Computed values

| Compound | Space group | System | Functional | Remark | Result | experiment |
|---|---|---|---|---|---|---|
| MgBi<sub>2</sub>F<sub>12</sub> | P-1 | Cl replacing F (site 4 of 6), substituted fraction x = 1/24 | HSE06+D3(BJ) | doubtful: it includes the strain energy of another functional's geometry | substitution energy E<sub>sub</sub> 2.3 eV | - |
| Zr<sub>5</sub>GeSb<sub>3</sub> | P6<sub>3</sub>/mcm | Ga replacing Ge, substituted fraction x = 1/4 | HSE06 hybrid DFT | - | density of states within about 0.4 eV of the Fermi energy 0.364 states/eV per atom | - |
| YAuGa<sub>6</sub> | P4/mmm | Pt replacing Au, substituted fraction x = 1/4 | r2SCAN+SOC | - | density of states within about 0.4 eV of the Fermi energy 0.258 states/eV per atom | - |
| chalcopyrite ZnGeAs<sub>2</sub> | I-42d | Mn replacing Ge, substituted fraction x = 1/8 | HSE06 hybrid DFT | doubtful: the moment doesn't fit the electron count, so bands are partly filled on this k-mesh | calculated largest energy gap near the Fermi level 0.462 eV; calculated electronic gap between occupied and empty levels 0.000 eV; total magnetization of the cell 3.25 Bohr magnetons; maximum local spin moment 4.061 Bohr magnetons | undoped ZnGeAs2 (I-42d): band gap 1.16 eV (thermal gap, extrapolated to 0 K, conductivity) |
| In2S3 | Cmc21 | - | PET-OMat-S+D3(BJ) (machine-learned potential) | - | volume per atom 24 Å³/atom | In2S3 (R-3c): volume 21.83 Å³/atom (diffraction) |
| Zr6IrSb2 | P31m | neutral Zr vacancy (13-fold site), 27-atom cell | r2SCAN meta-GGA | - | mean outward relaxation of the nearest neighbours around the defect -0.007 Å; max. displacement of host atoms 0.113 Å | - |
| tetragonal HfO<sub>2</sub> | - | W replacing Hf, with 6.25% tungsten | r2SCAN+rVV10 | - | total magnetization of the cell 2 Bohr magnetons; maximum local spin moment 1.117 Bohr magnetons | - |
| Co2Ga2Sn | P-3m1 | - | DFT-LDA | - | density of states within about 0.2 eV of the Fermi energy 0.729 states/eV per atom | - |
| YPd<sub>6</sub>Ga<sub>4</sub> | P-6m2 | - | r2SCAN+SOC | - | density of states within about 0.4 eV of the Fermi energy 0.388 states/eV per atom | - |
| MgPt<sub>2</sub>Ga | P6<sub>3</sub>/mmc | (11-20) facet, 10.6 Å thick layer | DFT (PBEsol) | - | work function Φ 4.7 eV | - |
| layered perovskite Sr<sub>2</sub>VO<sub>4</sub> | - | - | DFT (PBEsol) | - | net spin moment 0.1 μB/atom | - |
| Cd<sub>5</sub>SSe<sub>4</sub> | I-4 | (100) facet, 4.8 Å thick layer | DFT (PBEsol) | - | surface energy 0.5 J/m2 | - |
| SrAlSiH | P3m1 | (11-20) facet, 16.8 Å thick layer | HSE06 hybrid DFT | - | electron affinity 3.2 eV | - |
| kyanite (Al<sub>2</sub>SiO<sub>5</sub>) | - | - | PBE0 | - | calculated largest energy gap near the Fermi level 8.494 eV; calculated electronic gap between occupied and empty levels 8.494 eV | band gap 9.4 eV (kyanite, 300 K, normal-incidence specular reflectance) |
| Au<sub>6</sub>Cu<sub>3</sub>Ga<sub>2</sub> | P-1 | - | MACE-MPA-0 (machine-learned potential) | - | lowest optical phonon frequency at Γ (imaginary shown as negative) 21.05 cm-1 | - |
| Ta4Nb2Si2C7P | Cm | middle pair | r2SCAN meta-GGA | - | density of states within about 0.4 eV of the Fermi energy 0.334 states/eV per atom | - |
| Ta3W3Mo2 | Amm2 | V substituting for Ta (next to 2 Mo, 2 Ta and 4 W), 1 in 12 | DFT (PBEsol) | - | density of states within about 0.4 eV of the Fermi energy 0.568 states/eV per atom | - |
| Y2IrSi2 | C2/m | Rh substituting for Ir, 1 in 6 | DFT-LDA | doubtful: it includes the strain energy of another functional's geometry | substitution energy E<sub>sub</sub> 0.0 eV | - |
| La<sub>3</sub>Pt<sub>2</sub>NiIn<sub>3</sub> | P-62m | (10-10) facet, 19.7 Å thick layer | r2SCAN meta-GGA | - | density of states within about 0.2 eV of the Fermi energy 0.774 states/eV per atom | - |
| V | Im-3m | Bi substituting for V, 1 in 32 | r2SCAN meta-GGA | - | unit-cell edge length a 3.007 Å; average distance from the dopant site to its 8 nearest neighbors 2.758 Å; volumetric strain based on volume per atom 2.444 % | - |
| Pt<sub>3</sub>Cu<sub>7</sub> | C2/m | (010) facet, 5.6 Å thick layer | HSE06 hybrid DFT | doubtful: it includes the strain energy of another functional's geometry | surface energy 1.7 J/m2 | - |
| Na<sub>6</sub>MgSn<sub>2</sub> | C2/m | - | r2SCAN+SOC | doubtful: it includes the strain energy of another functional's geometry | formation energy from the elements -0.2 eV per atom | - |
| Y6P5As | C2/m | - | PET-OMAD-S (machine-learned potential) | without LO-TO splitting | highest optical phonon frequency at Γ 301 cm-1 | - |
| BaScAuTe<sub>3</sub> | P2<sub>1</sub>/m | - | r2SCAN meta-GGA | - | volume per atom 31 Å³/atom | - |